Calculated properties

HSE06@PBE gives a neutral In-on-Ga antisite (6-fold site) in InGa2AlO6 (Cm) (30-atom cell) a calculated widest gap near the Fermi level of 3.884 eV and a calculated gap between filled and empty levels of 3.884 eV.
HSE06@PBE gives Ge3SSeTe (Cm) a calculated widest gap near the Fermi level of 0.607 eV and a calculated gap between filled and empty levels of 0.607 eV.
DFT-PBE predicts that Br_Se (next to 3 Cd and 1 Zn) in ZnCdSSe (P3m1, No. 156) (1 out of 8) has a calculated widest gap near the Fermi level of 0.842 eV and a calculated gap between filled and empty levels of 0.000 eV. In the lab, Cd0.5Zn0.5S0.5Se0.5 (wurtzite, P63mc) shows a band gap of 2.43 eV (film, 300 K, optical transmission).
DFT-r2SCAN gives P substituting for Ge (site 8 of 8) in SnSi7Ge8 (P1) (1 in 16) a calculated widest gap near the Fermi level of 0.438 eV and a calculated gap between filled and empty levels of 0.000 eV.
HSE06@PBE gives LuYF6 (P2/m, No. 10) a calculated widest gap near the Fermi level of 9.892 eV and a calculated gap between filled and empty levels of 9.892 eV.
DFT-PBEsol predicts that N_O (next to 1 Ga and 2 Ge) in Al2Ga2GeO8 (C2/m, No. 12) (1 out of 16) (remark: doubtful) has a calculated widest gap near the Fermi level of 1.920 eV.
HSE06@PBE gives a sheet of WS2 a calculated widest gap near the Fermi level of 2.437 eV and a calculated gap between filled and empty levels of 2.437 eV.
DFT-PBE gives N substituting for O (next to 1 Ge and 2 Si) in GeSiO4 (Cmmm) (under +2% of biaxial strain in the (001) plane ({001} on the underlying tetragonal axes), 12.5% N) a calculated widest gap near the Fermi level of 1.111 eV and a calculated gap between filled and empty levels of 0.332 eV.
WC predicts that Si substituting for Al (4-fold site) in theta-Al2O3 (C2/m) (1 in 12) has a calculated widest gap near the Fermi level of 3.991 eV and a calculated gap between filled and empty levels of 0.000 eV. When undoped Al2O3 (θ, C2/m) is measured, the band gap is 7.4 eV.
DFT-PBE gives V_Co^{0} (next to 1 P, 3 Sb and 4 Zr) in Co2Zr2PSb (R3m, No. 160) (24 atoms/cell) a calculated widest gap near the Fermi level of 0.813 eV and a calculated gap between filled and empty levels of 0.000 eV.
DFT-r2SCAN predicts that V_O^{0} (site 2 of 4) in ScLaSi2O7 (C2, No. 5) (33 atoms/cell) has a calculated widest gap near the Fermi level of 4.159 eV and a calculated gap between filled and empty levels of 4.159 eV.
LAK gives SnGeSeTe (R3m) a calculated widest gap near the Fermi level of 0.602 eV and a calculated gap between filled and empty levels of 0.602 eV.
HSE06@PBE gives Hf3S5Se (P3m1, No. 156) a calculated widest gap near the Fermi level of 1.409 eV and a calculated gap between filled and empty levels of 1.409 eV. As measured, Hf3S5Se (alloy, P-3m1) has a band gap of 1.73 eV (300 K, optical absorption edge).
HSE06@PBE predicts that W_Mo^{0} (site 2 of 2) in Mo3WTe8 (P-6m2, No. 187) (36 atoms/cell) has a calculated widest gap near the Fermi level of 1.114 eV and a calculated gap between filled and empty levels of 1.114 eV.
DFT-r2SCAN predicts that Mg3Zn3TeSe5 (P31m) has a calculated widest gap near the Fermi level of 2.282 eV and a calculated gap between filled and empty levels of 2.282 eV.
HSE06@PBE predicts that ZnMg3O4 (R-3m, No. 166) has a calculated widest gap near the Fermi level of 4.928 eV and a calculated gap between filled and empty levels of 4.928 eV.
RPBE predicts that V_P^{0} in Ga4PAs3 (I-42m, No. 121) (32 atoms/cell) has a calculated widest gap near the Fermi level of 0.591 eV and a calculated gap between filled and empty levels of 0.000 eV. In experiments on Ga4PAs3 (alloy, F-43m), the band gap is 1.72 eV (film, photoluminescence).
HSE03 gives SiGe5N8 (Pm, No. 6) a calculated widest gap near the Fermi level of 3.853 eV and a calculated gap between filled and empty levels of 3.853 eV.
DFT-PBE gives TiPN3 (Amm2, No. 38) a calculated widest gap near the Fermi level of 0.559 eV and a calculated gap between filled and empty levels of 0.559 eV.
PW91 predicts that Ga3PAs2 (P3m1, No. 156) has a calculated widest gap near the Fermi level of 0.950 eV and a calculated gap between filled and empty levels of 0.950 eV.
revTPSS predicts that V substituting for W (site 1 of 2) in SrCaW2O8 (I-4) (1 in 4) has a calculated widest gap near the Fermi level of 3.352 eV and a calculated gap between filled and empty levels of 0.069 eV.
HSE06+D4 predicts that GaInO3 (R-3, No. 148) has a calculated widest gap near the Fermi level of 3.053 eV and a calculated gap between filled and empty levels of 3.053 eV. Experimentally, GaInO3 (β-Ga2O3 type, C2/m) has a band gap of 3.3 eV (approximate).
DFT-r2SCAN predicts that V_Zn^{0} (site 3 of 4) in Zn4MgO5 (Cm, No. 8) (30 atoms/cell) has a calculated widest gap near the Fermi level of 1.761 eV and a calculated gap between filled and empty levels of 0.000 eV. Experiment gives Mg0.2Zn0.8O (wurtzite, P63mc) a band gap of 3.58 eV (film, 300 K, UV-Vis transmittance and reflectance).
DFT (LDA) predicts that F substituting for O (next to 2 Al and 1 Sc) in GaScAl2O6 (Imm2) (1 in 24) has a calculated widest gap near the Fermi level of 2.596 eV and a calculated gap between filled and empty levels of 0.000 eV.
HSE06@PBE predicts that Sn4S7Se (P1) has a calculated widest gap near the Fermi level of 1.767 eV and a calculated gap between filled and empty levels of 1.767 eV.
mBJ gives O_i^{0} in alpha-Si3N4 (28 atoms/cell) a calculated widest gap near the Fermi level of 5.302 eV and a calculated gap between filled and empty levels of 5.302 eV. Measurements on undoped Si3N4 (P31c) find an optical gap of 5.6 eV (powder, diffuse reflectance edge).
PBE0 gives V_S^{0} in ZnCd3S4 (P-42m, No. 111) (32-atom supercell at -0.5% (001) epitaxial strain) a calculated widest gap near the Fermi level of 3.401 eV and a calculated gap between filled and empty levels of 3.401 eV.
BLYP+D3 predicts that Zn3Mg4O7 (C2/m, No. 12) has a calculated widest gap near the Fermi level of 2.491 eV and a calculated gap between filled and empty levels of 2.491 eV.
RPBE predicts that Sb_Cd in Zn3CdSe4 (P-43m, No. 215) (1 out of 4) has a calculated widest gap near the Fermi level of 0.939 eV and a calculated gap between filled and empty levels of 0.000 eV. In the lab, Zn3CdSe4 (alloy, F-43m) shows a band gap of 2.46 eV (film, 15 K, photoluminescence).
DFT-PBE predicts that AlInCu2O4 (R-3m, No. 166) has a calculated widest gap near the Fermi level of 0.628 eV and a calculated gap between filled and empty levels of 0.628 eV.
DFT-PBEsol predicts that a neutral Si-on-Ge antisite (site 2 of 4) in Si8CGe7 (P1) (32-atom cell) has a calculated widest gap near the Fermi level of 0.234 eV and a calculated gap between filled and empty levels of 0.234 eV.
DFT-PBEsol predicts that As_Ge (next to 3 Ge and 1 Si) in SiGe (Cm, No. 8) (1 out of 18) has a calculated widest gap near the Fermi level of 0.291 eV and a calculated gap between filled and empty levels of 0.000 eV. In the lab, Si0.5Ge0.5 (alloy, amorphous) shows an optical gap of 1.45 eV (film, hydrogenated a-Si,Ge:H, about 50 at.% Ge, glow discharge, Tauc plot).